silicon carbide (space group #187) by rev-vdW-DF2 => lattice constant a 3.097 Å, lattice constant c 6.643 Å
Li2NbO6Ta (space group #146) by GGA-PBEsol => lattice constant a 5.134 Å, lattice constant c 13.79 Å
GeSi13 (space group #8) by GGA-PBEsol => lattice constant a 12.78 Å, lattice constant b 3.856 Å, lattice constant c 11.56 Å
orthorhombic copper diselenide by GGA-PBE => lattice constant a 5.061 Å, lattice constant b 6.227 Å, lattice constant c 3.813 Å [experiment: a = 5.025, b = 6.194, c = 3.745 Å (diffraction, on the paper's own axes)]